{"formula": "monoclinic BeLi2SiO4", "sg": "Pc, #7", "xc": "GGA-PBEsol", "volume [Å³/atom]": 8.9, "measured": "volume = 8.88 Å³/atom (diffraction)"}